Computed values

Q: What does PET-OMat-S (machine-learned potential) give for the (0001) facet of gray antimony (Sb) (film 11.0 angstroms in thickness)?
A: The surface formation energy is 0.2 J/m^2.

Task: estimate the DFT-PBEsol result for a neutral H interstitial in Zr3GeO8 in Cmmm (24-atom cell).
Answer: largest atomic shift in the host crystal 0.288 Å

Task: estimate the AM05 result for rock-salt BaS.
Answer: maximum zone-centre vibrational frequency of the computational cell 172.2 cm⁻¹

Q: What does DFT (r2SCAN) give for ordered AlAs0.75Sb0.25 in Cm?
A: The volume is 24 Å³ per atom.

Task: estimate the DFT-PBEsol result for Co3Pt2Cu3 in P-4m2.
Answer: E_form 0.0 eV atom⁻¹

Q: What does DFT-PBEsol give for ordered In0.2Ga0.4Al0.4Sb in R3m (remark: doubtful: the gap is so narrow that the bands may be crossed or inverted)?
A: The computed band gap is 0.0 eV.

Task: estimate the DFT-PBE result for FeCoF4 in Cmmm (remark: doubtful: the moment doesn't fit the electron count, so bands are partly filled on this k-mesh).
Answer: largest on-site spin moment 3.631 μ_B

Q: What does WC give for a sheet of ZnSiTe3 in R3m (2 layers)?
A: The average DOS within approximately ±0.2 eV of the Fermi level is 0.418 states/eV per atom.

Task: estimate the MACE-MPA-0 (machine-learned potential) result for a neutral Si vacancy in SnSiGe2 in P-4m2 (32-atom cell, from the pure elements).
Answer: ΔE_f 1.2 eV

Task: estimate the DFT-PBEsol result for fcc Co.
Answer: net magnetization 1.6 μ_B/atom
As measured, it has a net moment of 1.75 μB/atom (extrapolated to 0 K, by extrapolation from cubic alloys).

Q: What does DFT (r2SCAN) give for a sheet of BiSbSe3 in R3m (2 layers) (remark: doubtful)?
A: The electron affinity χ is 4.9 eV.

Task: estimate the DFT (LDA) result for Fe2GeO4 in Fd-3m.
Answer: average DOS within approximately ±0.4 eV of the Fermi level 0.453 states/eV per atom, spin polarization P close to the Fermi level -98.44 % and largest on-site spin moment 3.372 μ_B
As measured, Fe2GeO4 (Fd-3m) has an ordered moment of 3 μB (for Fe, give or take 0.1, in a non-coplanar order with six propagation vectors, by neutron diffraction, on a single crystal).

Q: What does SevenNet-0 (machine-learned potential) give for LiBi2NbO6 in Pm?
A: The volume is 17 Å³ per atom.

Q: What does DFT-PBEsol give for ordered Sn0.25Ge0.75 in R3m?
A: The computed band gap is 0.0 eV.

Task: estimate the DFT-PBEsol result for a neutral Al vacancy (site 2 of 2) in ordered Sc0.625Al0.375N in C2/m (32 atoms/cell) (remark: doubtful: the moment doesn't fit the electron count, so bands are partly filled on this k-mesh).
Answer: cell spin magnetic moment 0.613 μ_B and largest on-site spin moment 0.067 μ_B

Task: estimate the PBEsol+D3(BJ) result for the (100) facet of InAl2AsSb2 in I-4m2 (film 8.6 angstroms in thickness).
Answer: electron affinity χ 4.2 eV